Task: estimate the r²SCAN result for magnesite (MgCO3) (space group R-3c).
Answer: lattice constant a 4.634 Å and lattice constant c 14.89 Å
When it is measured, a = 4.663, c = 15.015 Å (magnesite).

Task: estimate the optB88-vdW result for the LiIr<sub>3</sub> (100) surface (space group Imm2) (slab thickness = 5.3 Å).
Answer: work function 4.17 eV

Q: What does PBEsol give for Ni substituting for Si in WGeSi (space group I4mm) (1 in 9)?
A: The density of states within about 0.4 eV of the Fermi level is 0.346 states/eV per atom.

Task: estimate the vdW-DF2 result for a (110)-cut slab of NiAg (thickness ≈ 8 Å, Li substituted for the outermost Ag).
Answer: net moment 0.22 μB per atom

Q: What does PBEsol give for the GeS (11-20) surface (space group R3m) (slab thickness = 3.8 Å)?
A: The mean distance to the nearest neighbour is 2.441 Å, the distance between the film's outermost nuclei is 1.851 Å and the shortest distance between two atoms is 2.441 Å.

Task: estimate the PBEsol result for Ba<sub>2</sub>MgInSiGe (space group Cm).
Answer: volume 29.9 Å³ per atom

Q: What does GFN1-xTB (tight binding) give for a substitutional P impurity at the Si site (P<sub>Si</sub>) (next to 1 Ge and 3 Si) in Si<sub>2</sub>CGe (space group R3m) (site fraction 1/14)?
A: The density of states within about 0.4 eV of the Fermi level is 0.164 states/eV per atom.

Q: What does r2SCAN0 give for a neutral Hg vacancy (V<sub>Hg</sub>) in CeHgO<sub>3</sub> (space group R32) (30 atoms per supercell) (remark: doubtful: the moment doesn't fit the electron count, so bands are partly filled on this k-mesh)?
A: The computed widest gap near the Fermi level is 2.345 eV, the computed gap between filled and empty levels is 0.000 eV, the net spin moment of the cell is 1 μB and the largest spin moment on one atom is 0.365 μB.

Q: What does optB88-vdW give for the (110) surface of LiRuGa2 (space group Fm-3m) (8.6 Å film)?
A: The computed band gap is 0.00 eV.

Task: estimate the PBEsol result for a substitutional O impurity at the N site (O<sub>N</sub>) (next to 2 Hf and 4 Zr) in ordered Hf<sub>0.75</sub>Zr<sub>0.25</sub>N (space group P4/mmm) (site fraction 1/16).
Answer: density of states within about 0.4 eV of the Fermi level 0.325 states/eV per atom

Q: What does PBE give for the wurtzite GaN (10-10) surface (slab thickness = 5.5 Å) (remark: doubtful: it includes the strain energy of another functional's geometry)?
A: The surface energy is 1.71 J/m².

Task: estimate the PBEsol result for B substituting for C (site 1 of 2) in Zr5Al2C3 (space group C2/m) (1 in 9).
Answer: lattice constant a 5.732 Å, lattice constant b 3.310 Å, lattice constant c 17.32 Å, mean distance from the doped site to its 6 nearest neighbours 2.351 Å and change in volume per atom 0.883 %

Q: What does HSE06 give for α-cristobalite SiO<sub>2</sub> (space group P4<sub>1</sub>2<sub>1</sub>2)?
A: The computed smallest direct gap is 7.360 eV.
As measured, SiO2 (P42/mnm) has an optical gap of 8.75 eV (single crystal, 290 K, optical absorption threshold).

Q: What does PBEsol give for Au (space group Fm-3m)?
A: The density of states within about 0.2 eV of the Fermi level is 0.286 states/eV per atom and the mean Fermi velocity is 13.36 10⁵ m/s.

Q: What does PBE give for In<sub>8</sub>N<sub>2</sub>SbPAs<sub>4</sub> (space group P1) (remark: doubtful: it includes the strain energy of another functional's geometry)?
A: The energy of formation is 0.03 eV per atom.

Task: estimate the PBE result for a neutral Nb antisite on the Ta site (Nb<sub>Ta</sub>) in ordered LiTa<sub>0.5</sub>Nb<sub>0.5</sub>O<sub>3</sub> (space group R3) (40 atoms per supercell).
Answer: mean outward shift of the defect site's first shell of neighbours 0.004 Å and largest shift of a host atom 0.023 Å

Task: estimate the PBE result for In<sub>2</sub>Al<sub>3</sub>GaN<sub>6</sub> (space group P1).
Answer: mean electron mass 0.22 electron masses

Task: estimate the revPBE result for the SnHfO<sub>4</sub> (110) surface (space group I4<sub>1</sub>md) (slab thickness = 9.7 Å).
Answer: electron affinity 5.04 eV

Q: What does r²SCAN give for NiW (space group P4/mmm)?
A: The volume is 13.1 Å³ per atom.

Q: What does LDA give for the (0001) surface of WMo2 (space group P-3m1) (13.6 Å film)?
A: The work function is 4.35 eV.

Task: estimate the PBE result for LiSi2N3 (space group Cmc21).
Answer: computed band gap 5.33 eV
Experiment gives LiSi2N3 (Cmc21) a band gap of 6.4 eV (powder).

Task: estimate the r2SCAN+D3(BJ) result for a substitutional Sb impurity at the Te site (Sb<sub>Te</sub>) (next to 2 Se) in TeSe (space group P2) (doped with 8.33% antimony).
Answer: lattice constant a 5.474 Å, lattice constant b 4.344 Å, lattice constant c 7.671 Å, mean distance from the doped site to its 2 nearest neighbours 2.671 Å and change in volume per atom -1.841 %

Q: What does LDA give for the ordered Sn<sub>0.5</sub>Ge<sub>0.5</sub> (11-20) surface (space group P3m1) (H-terminated 6.5 Å slab) (remark: doubtful: it includes the strain energy of another functional's geometry)?
A: The surface energy relative to the bulk and H2 molecules is 0.299 J/m².

Q: What does LDA give for the AgCuZn<sub>3</sub> (11-20) surface (space group P3m1) (slab thickness = 8.5 Å) (remark: doubtful)?
A: The density of states within about 0.2 eV of the Fermi level is 0.347 states/eV per atom.